| crystal | symmetry | case | theory | remark | result | experimental value |
|---|---|---|---|---|---|---|
| InN | - | Cr-on-In substitution (CrIn), site fraction 1/24 | r²SCAN+rVV10 | doubtful: the moment doesn't fit the electron count, so bands are partly filled on this k-mesh | net μ$_{spin}$ per cell 2 Bohr magnetons; highest spin magnetic moment among all atomic sites 1.778 Bohr magnetons | - |
| CoNiCuAl$_2$ | P3m1 | (11$\bar{2}$0) face, 5.9 Å thick film | PBEsol | - | work function φ 4.70 eV | - |
| Ca$_3$Pt$_4$Zn$_7$ | P$\bar{1}$ | Ta-on-Ca substitution (TaCa) (18-fold site), site fraction 1/6 | PBEsol | - | N(E) within ~0.4 eV of E$_F$ 0.399 states/eV per atom | - |
| Pd$_2$P | Cmc2$_1$ | Te-on-P substitution (TeP) (9-fold site), 25% Te doping | BEEF-vdW | - | N(E) within ~0.4 eV of E$_F$ 0.357 states/eV per atom | - |
| K$_2$PbHgCl$_6$ | R3 | Ba-on-K substitution (BaK) (site 2 of 2), site fraction 1/6 | PBEsol+SOC | - | net μ$_{spin}$ per cell 0.997 Bohr magnetons; highest spin magnetic moment among all atomic sites 0.357 Bohr magnetons; maximum on-site orbital magnetic moment (absolute value) 0.002 Bohr magnetons | - |
| Nb$_3$TeI$_7$ | P3m1 | 2D sheet, 1 layer thick | HSE06+D3(BJ) | - | calculated band gap 1.38 eV | - |
| Rb$_2$LaOsO$_6$ | Fm$\bar{3}$m | (110) face, 6.0 Å thick film | PBEsol | - | calculated band gap 0.00 eV | - |
| stannite Cu$_2$MnSnSe$_4$ | - | - | r2SCAN | - | a 5.765 angstrom; unit-cell edge length c 11.40 angstrom | a = 5.762 Å (tetragonal) |
| Mg$_2$Sc$_2$Co | I4/mmm | (110) face, 8.8 Å thick film | HSE06 | doubtful | N(E) within ~0.2 eV of E$_F$ 0.416 states/eV per atom | - |
| Sc2PtPd | Fm-3m | neutral Pd-on-Pt antisite, 32-atom cell, from the pure elements | r2SCAN | - | energy of formation 0.89 eV | - |
| Cu | - | Be at a substitutional site (BeCu), 6.25% Be doping | r2SCAN | - | N(E) within ~0.4 eV of E$_F$ 0.288 states/eV per atom | - |
| Pb$_5$SSe$_4$ | I4/m | (001) face, 12.1 Å thick film | HSE06 | doubtful: it includes the strain energy of another functional's geometry | γ$_{surf}$ 0.14 J/m2 | - |
| TlGeI$_3$ | Pnma | neutral missing Ge atom (VGe), simulation box of 40 atoms | GAM | - | calculated largest energy gap near the Fermi level 1.754 eV; calculated E$_{LUMO}$ − E$_{HOMO}$ 0.157 eV | - |
| Pb$_3$O$_4$ | Pbam | Cu-on-Pb substitution (CuPb) (site 2 of 2), site fraction 1/12 | HSE06 | - | calculated largest energy gap near the Fermi level 2.242 eV; calculated E$_{LUMO}$ − E$_{HOMO}$ 2.242 eV; net μ$_{spin}$ per cell 1 Bohr magnetons; highest spin magnetic moment among all atomic sites 0.718 Bohr magnetons | undoped Pb3O4 (P42/mbc): band gap = 2.1 eV (diffuse reflectance spectroscopy) |
| TiPt2S5Se | P3m1 | I substituting for Se, 1 in 4 | r²SCAN+rVV10 | - | ΔE$_{sub}$ 0.13 eV | - |
| YRe$_4$Si$_2$ | P4$_2$/mnm | (001) face, 10.3 Å thick film | HSE12s | doubtful: it includes the strain energy of another functional's geometry | γ$_{surf}$ 3.10 J/m2 | - |
| V$_3$W$_3$N$_4$ | P4mm | (110) face, 6.1 Å thick film | r2SCAN | - | γ$_{surf}$ 1.94 J/m2 | - |
| BaIn$_2$Te$_4$ | P4/nbm | - | HSE06 | - | calculated minimum direct energy gap 1.631 eV | - |
| TaNbGe | Pnma | - | HSE03 | - | N(E) within ~0.4 eV of E$_F$ 0.325 states/eV per atom | - |
| LaCoO$_3$ | Pnma | Cl-on-O substitution (ClO) (site 1 of 2), 8.33% Cl doping | optB86b-vdW | - | N(E) within ~0.4 eV of E$_F$ 0.582 states/eV per atom; spin polarization P close to the Fermi level -39.63 %; net μ$_{spin}$ per cell 4.772 Bohr magnetons; highest spin magnetic moment among all atomic sites 1.812 Bohr magnetons | - |
| CaAgSb | Pnma | - | LDA | - | V/N 23.1 Å^3/atom | volume = 24.75 Å³/atom (diffraction) |
| Ti$_5$Te$_8$ | C2/m | - | HSE06 | - | N(E) within ~0.4 eV of E$_F$ 0.505 states/eV per atom | - |
| LaGaOSe$_2$ | Pca2$_1$ | Ge-on-Ga substitution (GeGa), site fraction 1/8 | PBEsol | doubtful: the moment doesn't fit the electron count, so bands are partly filled on this k-mesh | calculated largest energy gap near the Fermi level 0.850 eV; calculated E$_{LUMO}$ − E$_{HOMO}$ 0.000 eV | - |
| TaSi$_2$ | P3$_2$12 | Cr-on-Si substitution (CrSi), site fraction 1/18 | r2SCAN | - | N(E) within ~0.4 eV of E$_F$ 0.321 states/eV per atom; spin polarization P close to the Fermi level 8.32 %; net μ$_{spin}$ per cell 3.255 Bohr magnetons; highest spin magnetic moment among all atomic sites 2.974 Bohr magnetons | - |
| LaAgSeTe | R$\bar{3}$m | neutral native Se interstitial (Se$_\text{i}$), simulation box of 32 atoms | HSE06 | - | calculated largest energy gap near the Fermi level 1.731 eV; calculated E$_{LUMO}$ − E$_{HOMO}$ 1.731 eV | - |
| Hf$_5$ZrVSb$_2$ | Amm2 | - | MACE-MPA-0 (machine-learned potential) | - | polycrystalline shear wave velocity 2.037 km s⁻¹; θ$_D$ from elastic constants 244.8 K | - |
| In6GaNAs6 | Cm | neutral As vacancy (site 3 of 6), 42-atom cell, from the pure elements | LDA | doubtful: it includes the strain energy of another functional's geometry | energy of formation 2.34 eV | - |
| Ni2In2Bi | P3m1 | (11-20) surface, 4.4 Å film | PBEsol | doubtful | N(E) within ~0.2 eV of E$_F$ 0.640 states/eV per atom | - |
| MgCu$_2$ | P6$_3$/mmc | Mn-on-Mg substitution (MnMg), site fraction 1/12 | r2SCAN | - | N(E) within ~0.4 eV of E$_F$ 0.370 states/eV per atom; spin polarization P close to the Fermi level -4.20 %; net μ$_{spin}$ per cell 4.553 Bohr magnetons; highest spin magnetic moment among all atomic sites 4.342 Bohr magnetons | - |
| SrPt$_3$Si$_2$ | P6$_3$/mmc | (10$\bar{1}$0) face, 3.6 Å thick film | PBEsol | - | N(E) within ~0.2 eV of E$_F$ 0.735 states/eV per atom | - |
| V$_3$GaO$_8$ | P1 | Se-on-O substitution (Se$_\text{O}$) (site 6 of 8), site fraction 1/24 | r2SCAN | - | net μ$_{spin}$ per cell 6 Bohr magnetons | - |
| Cs$_2$HfCl$_4$Br$_2$ | C2/m | (110) face, 12.7 Å thick film | TM | - | electron affinity (EA) 2.18 eV | - |